DFT results

Compound & Symmetry & System & Functional & Remark & Result & lab value \\
\hline
Sc$_2$GaAlO$_6$ & Cm & - & r2SCAN meta-GGA & - & calculated largest eigenvalue gap in the neighborhood of the Fermi level 3.441 eV; calculated energy separation between the highest filled and lowest empty states 3.441 eV & - \\
SnC3O8 & C2 & Ga substituting for C (site 1 of 2), 1 in 6 & HSE06@PBE & - & calculated largest eigenvalue gap in the neighborhood of the Fermi level 2.291 eV; calculated energy separation between the highest filled and lowest empty states 1.052 eV; net magnetic moment of the simulation cell (spin only) 1 μB; maximum atom-resolved spin moment 0.223 μB & - \\
indium oxide & R3m & Ge replacing In (5-fold site), 1 in 14 & DFT (PBEsol) & - & calculated largest eigenvalue gap in the neighborhood of the Fermi level 0.521 eV; calculated energy separation between the highest filled and lowest empty states 0.000 eV & undoped In2O3 (bixbyite): band gap = 2.7 eV (approximate, at zone centre, ARPES) \\
palladium diarsenide & C2/c & - & DFT-LDA & - & calculated largest eigenvalue gap in the neighborhood of the Fermi level 0.364 eV; calculated energy separation between the highest filled and lowest empty states 0.364 eV & - \\
MgZnSSe & P3m1 & - & DFT (PBEsol) & - & calculated largest eigenvalue gap in the neighborhood of the Fermi level 1.917 eV; calculated energy separation between the highest filled and lowest empty states 1.917 eV & - \\
CdHgI4 & P-4m2 & - & PBE0 & - & calculated largest eigenvalue gap in the neighborhood of the Fermi level 3.208 eV; calculated energy separation between the highest filled and lowest empty states 3.208 eV & - \\
cubic lanthanum oxide & Ia$\bar{3}$ & - & r2SCAN meta-GGA & - & calculated largest eigenvalue gap in the neighborhood of the Fermi level 3.898 eV; calculated energy separation between the highest filled and lowest empty states 3.898 eV & La2O3 (C-form, Ia-3): optical gap = 5.6 eV (film, onset of strong absorption, UV absorption edge) \\
alpha-Al2O3 & R-3c & Ga substituting for Al, 1 in 16 & PBE0@PBE & - & calculated largest eigenvalue gap in the neighborhood of the Fermi level 7.961 eV; calculated energy separation between the highest filled and lowest empty states 7.961 eV & undoped Al2O3 (α (sapphire), R-3c): band gap = 8.8 eV \\
SrAu2O4 & I41/a & neutral O interstitial, 28-atom cell & PBE+D3(BJ) & - & calculated largest eigenvalue gap in the neighborhood of the Fermi level 1.599 eV; calculated energy separation between the highest filled and lowest empty states 1.599 eV & - \\
GeSSe & C2 & neutral Se antisite on the S site, 36-atom cell & PBE0@PBE & - & calculated largest eigenvalue gap in the neighborhood of the Fermi level 3.143 eV; calculated energy separation between the highest filled and lowest empty states 3.143 eV & - \\
RbMgBO3 & P63/mmc & Si substituting for B, 1 in 6 & PBEsol+D3(BJ) & doubtful & calculated largest eigenvalue gap in the neighborhood of the Fermi level 1.498 eV & - \\
GaSe & P-6m2 & In substituting for Ga (site 1 of 2), 1 in 16 & r2SCAN+D3(BJ) & - & calculated largest eigenvalue gap in the neighborhood of the Fermi level 1.206 eV; calculated energy separation between the highest filled and lowest empty states 1.206 eV & undoped GaSe (P-6m2): band gap = 2.0 eV (300 K) \\
ScInAlN3 & P-3m1 & Hf substituting for Sc, 1 in 8 & r2SCAN+rVV10 & - & calculated largest eigenvalue gap in the neighborhood of the Fermi level 2.016 eV; calculated energy separation between the highest filled and lowest empty states 0.000 eV & - \\
HfZrGe$_2$O$_8$ & I$\bar{4}$ & neutral interstitial Cu, 24-atom cell & BLYP & - & calculated largest eigenvalue gap in the neighborhood of the Fermi level 1.368 eV; calculated energy separation between the highest filled and lowest empty states 0.000 eV & - \\
barium titanate & Pmm2 & under +1.5% of biaxial strain in the (100) plane & DFT (PBEsol) & - & calculated largest eigenvalue gap in the neighborhood of the Fermi level 1.811 eV; calculated energy separation between the highest filled and lowest empty states 1.811 eV & BaTiO3 (P4mm): band gap = 3.3 eV (n-type) \\
rutile GeO2 & P42/mnm & Sb substituting for Ge, 12.5% Sb & r2SCAN+rVV10 & - & calculated largest eigenvalue gap in the neighborhood of the Fermi level 1.412 eV; calculated energy separation between the highest filled and lowest empty states 0.000 eV & undoped GeO2 (rutile, P42/mnm): band gap = 4.68 eV (10 K, optical absorption) \\
CdBe$_3$SSe$_3$ & R3m & - & r2SCANh & - & calculated largest eigenvalue gap in the neighborhood of the Fermi level 3.597 eV; calculated energy separation between the highest filled and lowest empty states 3.597 eV & - \\
MgZnO2 & R-3m & Cl substituting for O, 1 in 14 & WC & - & calculated largest eigenvalue gap in the neighborhood of the Fermi level 2.397 eV; calculated energy separation between the highest filled and lowest empty states 0.000 eV & Mg0.5Zn0.5O (alloy): band gap = 4.5 eV (film, metastable solid solution) \\
calcium fluoride & I4/mmm & neutral vacant F site, under +1% of biaxial strain in the (001) plane, 24-atom cell & DFT (PBE) & - & calculated largest eigenvalue gap in the neighborhood of the Fermi level 5.229 eV; calculated energy separation between the highest filled and lowest empty states 0.574 eV & undoped CaF2 (Fm-3m): band gap = 12.0 eV \\
GeSi$_3$ & R3m & neutral Si antisite on the Ge site (site 1 of 2), 32-atom cell & HSE06@PBE & - & calculated largest eigenvalue gap in the neighborhood of the Fermi level 1.117 eV; calculated energy separation between the highest filled and lowest empty states 1.117 eV & - \\
SnSi6C7 & R3m & - & MS2 & - & calculated largest eigenvalue gap in the neighborhood of the Fermi level 0.843 eV; calculated energy separation between the highest filled and lowest empty states 0.843 eV & - \\
Lu$_3$Sc$_2$N$_5$ & R$\bar{3}$m & O replacing N (site 1 of 3), 20% O & rev-vdW-DF2 & - & calculated largest eigenvalue gap in the neighborhood of the Fermi level 0.267 eV; calculated energy separation between the highest filled and lowest empty states 0.000 eV & - \\
SnSi$_5$C$_6$ & Cm & - & DFT (PBE) & - & calculated largest eigenvalue gap in the neighborhood of the Fermi level 1.363 eV; calculated energy separation between the highest filled and lowest empty states 1.363 eV & - \\
YNiO3 & Pnma & - & PBE+U & - & calculated largest eigenvalue gap in the neighborhood of the Fermi level 0.381 eV; calculated energy separation between the highest filled and lowest empty states 0.000 eV & - \\